Computed values

r²SCAN+D4 run on tetradymite-type Sb2SeTe2 (space group R-3m) finished: theoretical widest gap near the Fermi level = 0.259 eV, theoretical gap between filled and empty levels = 0.259 eV; vs experiment: band gap 0.34 eV (296 K, optical transmission)
vdW-DF-cx run on HfVO₄ (space group C2/m, No. 12), (100) surface, t_film = 12.1 Å finished: net magnetic moment = 0.2 μB/atom
r²SCAN+rVV10 run on K₂MgH₄ (space group I4/mmm, No. 139) (remark: doubtful: it includes the strain energy of another functional's geometry) finished: formation energy = -0.4 eV/atom
HSE06 run on CaGe₃S₄ (space group Pm, No. 6), Cu_Ca center, 1 of 4 replaced finished: theoretical widest gap near the Fermi level = 0.773 eV, theoretical gap between filled and empty levels = 0.000 eV
HSE06 run on Ca₃N₂ (space group R-3c, No. 167), Bi_Ca center, 1 of 18 replaced finished: theoretical widest gap near the Fermi level = 0.804 eV, theoretical gap between filled and empty levels = 0.804 eV, net spin moment of the cell = 1 μB, largest spin moment on one atom = 0.172 μB; vs experiment: undoped Ca3N2 (α, anti-bixbyite, Ia-3): band gap 1.55 eV
PBEsol run on Ni₂AgCu₅ (space group Pmm2, No. 25) finished: density of states within about 0.2 eV of the Fermi level = 0.514 states/eV per atom, shear modulus (Hill average) = 58.58 GPa, Young's modulus (Hill average) = 157.9 GPa, Poisson's ratio (Hill average) = 0.348, longitudinal speed of sound in a polycrystal = 5.112 km/s, transverse speed of sound in a polycrystal = 2.469 km/s
r²SCAN+SOC run on ScIn₂Ga₂N₅ (space group Cm, No. 8), In_Ga[0] center (site 2 of 2), calculated in a cell of 30 atoms finished: theoretical widest gap near the Fermi level = 1.408 eV, theoretical gap between filled and empty levels = 1.408 eV
HSE06 run on CaSc₄Zn₅ (space group P4/mmm, No. 123), (110) surface, t_film = 7.1 Å finished: theoretical band gap = 0.0 eV
PBEsol run on Gd₄PdGa₁₂ (space group Im-3m, No. 229), Sn_Ga center (9-fold site), 1 of 24 replaced (remark: doubtful) finished: substitution energy = 0.3 eV
r²SCAN run on TaMn₄Rh (space group F-43m, No. 216) finished: lattice constant a = 6.635 Å
r²SCAN run on Sr₂Zn₃Ga₅ (space group P-4m2, No. 115), V_Zn[0] center (4-fold site), calculated in a cell of 30 atoms finished: density of states within about 0.4 eV of the Fermi level = 0.325 states/eV per atom
MS-B86bl run on Sr₄Zn₃F₁₄ (space group P-62m, No. 189) (remark: doubtful: it includes the strain energy of another functional's geometry) finished: formation energy = -3.0 eV/atom
PBEsol run on LaTiSnO₆ (space group I-4, No. 82) finished: volume = 13 Å³/atom
r²SCAN run on CuBiO₃ (space group Pnma, No. 62), (100) surface, t_film = 6.6 Å finished: work function = 5.6 eV
HSE03 run on B₄P₂AsSb (space group Cm, No. 8), (010) surface, t_film = 8.4 Å finished: electron affinity = 4.7 eV
PBEsol run on Ti8In2N4SeS (space group Imm2) finished: formation energy = -1.4 eV/atom
PBEsol+DMFT run on Sr₃RuSb₂O₆ (space group P-3m1, No. 164) finished: largest lasting moment of a d shell in the paramagnet = 0.076 μB, largest instantaneous moment of a d shell = 1.033 μB, mass enhancement of the quasiparticles = 1.047
BEEF-vdW run on Ti₂ZnGe₃ (space group Amm2, No. 38), (110) surface, t_film = 7.7 Å (remark: doubtful: it includes the strain energy of another functional's geometry) finished: surface energy = 1.2 J/m2
HSE06 run on InBiS₂ (space group P2₁/m, No. 11), (100) surface, t_film = 12.5 Å finished: theoretical band gap = 0.0 eV
PBEsol run on LaZnAsN (space group P6₃mc, No. 186), (11-20) surface, t_film = 4.0 Å finished: theoretical band gap = 0.0 eV
PBEsol run on GaNbO₄ (space group Pnc2, No. 30) finished: theoretical smallest direct gap = 3.234 eV
PBEsol run on Hg₆SSe₂Te₃ (space group P1, No. 1), I_Te center (site 1 of 3), 1 of 9 replaced finished: substitution energy = -0.2 eV
LDA run on RuIr₄ (space group I4/m, No. 87), (100) surface, t_film = 9.0 Å (remark: doubtful: it includes the strain energy of another functional's geometry) finished: surface energy = 3.9 J/m2
HSE12 run on Cs₂TlAs (space group Amm2, No. 38), (010) surface, t_film = 11.2 Å finished: theoretical band gap = 0.7 eV
HSE06 run on Zr₈Au (space group I4/mmm, No. 139), (100) surface, t_film = 19.1 Å (remark: doubtful: it includes the strain energy of another functional's geometry) finished: surface energy = 1.8 J/m2
PBEsol run on β-FeB (space group Pnma, No. 62), (001) surface, t_film = 4.0 Å finished: work function = 4.9 eV; vs experiment: FeB (Pnma): work function 3.6 eV
r²SCAN run on Ni₈AgCu₄Sn₃ (space group Pmmm, No. 47), Cd_Sn center (site 1 of 2), 1 of 6 replaced finished: substitution energy = 0.8 eV
HSE06 run on Fe₂CoNi₃ (space group P-3m1, No. 164), (11-20) surface, t_film = 6.2 Å (remark: doubtful: it includes the strain energy of another functional's geometry) finished: surface energy = 1.6 J/m2
r²SCAN run on MgScNO (space group P4/mmm) finished: volume = 11 Å³/atom
r²SCAN run on Cd2ZrO4 (space group P4322) finished: formation energy = -2.3 eV/atom
PET-MAD-S 1.6 (machine-learned potential) run on AuAsTe (space group C2/m, No. 12) finished: lowest optical phonon at the zone centre (negative if imaginary) = -74.86 cm⁻¹
PBEsol run on La₄PdPt₃P₂As₂O₄ (space group Fmm2, No. 42) finished: density of states within about 0.4 eV of the Fermi level = 0.413 states/eV per atom